Computed values

Q: What does GW (G0W0@PBE) give for lonsdaleite (C) (+2% biaxial strain parallel to (0001), zero out-of-plane strain)?
A: The theoretical band-gap energy is 4.64 eV.
In the lab, unstrained C (diamond, Fd-3m) shows a band gap of 5.3 eV (300 K).

Task: estimate the DFT (PBE) result for TaW2Mo (space group P2/m) (+2.25% biaxial strain in the (001) plane, other dimensions held).
Answer: theoretical band-gap energy 0.00 eV

Q: What does HSE06 hybrid DFT give for rhombohedral SiGe (space group R3̄m) (-0.75% (0001) biaxial strain)?
A: The theoretical band-gap energy is 0.93 eV.
In the lab, Si0.5Ge0.5 (alloy, amorphous) shows an optical gap of 1.43 eV (film, hydrogenated a-Si,Ge:H, about 50 at.% Ge, magnetron sputtered, Tauc plot).

Task: estimate the DFT (PBEsol) result for orthorhombic Mo₃ReS₈ (space group Imm2) (+0.5% (010) biaxial strain).
Answer: theoretical band-gap energy 0.00 eV

Task: estimate the revPBE result for CoPd (space group P-6m2).
Answer: theoretical band-gap energy 0.00 eV
In the lab, Pd0.5Co0.5 (alloy) shows a band gap of 0 eV (metallic, no gap).

Task: estimate the PBE+D3(BJ) result for NbWS2Se2 (space group P-6m2) (+3% biaxial strain in the (0001) plane, other dimensions held).
Answer: theoretical band-gap energy 0.00 eV

Task: estimate the PBE0@PBE result for trigonal GeSi₃O₈ (space group P3) (-2.4% (0001) biaxial strain).
Answer: theoretical band-gap energy 7.48 eV

Task: estimate the DFT-LDA result for orthorhombic PbZnSeTe (space group Fmmm) (under 2 GPa pressure).
Answer: theoretical band-gap energy 0.00 eV

Q: What does r2SCAN meta-GGA give for hexagonal Ru₃Co (space group P6̄m2)?
A: The theoretical band-gap energy is 0.00 eV.

Q: What does revPBE give for Ga3AlO6 (space group R3) (+0.75% uniaxial strain along [0001])?
A: The theoretical band-gap energy is 3.28 eV.
As measured, Al0.5Ga1.5O3 (alloy, monoclinic beta, C2/m) has a band gap of 5.15 eV (film, XPS energy loss onset).

Task: estimate the rev-vdW-DF2 result for Rh2Au2CSe (space group P4mm).
Answer: theoretical band-gap energy 0.00 eV

Task: estimate the DFT-LDA result for TaCrMo2N4 (space group P-6m2) (-2.25% uniaxial strain along [11-20], other dimensions held).
Answer: theoretical band-gap energy 0.00 eV

Q: What does HSE06@PBE give for a 2D sheet of ZrSSe (biaxially strained in plane by +3%)?
A: The theoretical band-gap energy is 2.10 eV.

Q: What does DFT-LDA give for trigonal PbVCSn (space group P3m1) (lattice fixed to that of PbSiCSn)?
A: The theoretical band-gap energy is 0.00 eV.

Q: What does PBE0@PBE give for GaAl2Sb2As (space group Cm)?
A: The theoretical band-gap energy is 1.54 eV.

Q: What does B3LYP give for Ba2ZrTiO6 (space group P4mm) (+1.5% biaxial strain in the (001) plane)?
A: The theoretical band-gap energy is 4.24 eV.
In experiments on unstrained Ba2ZrTiO6 (alloy, Pm-3m), the band gap is 3.3 eV (diffuse reflectance).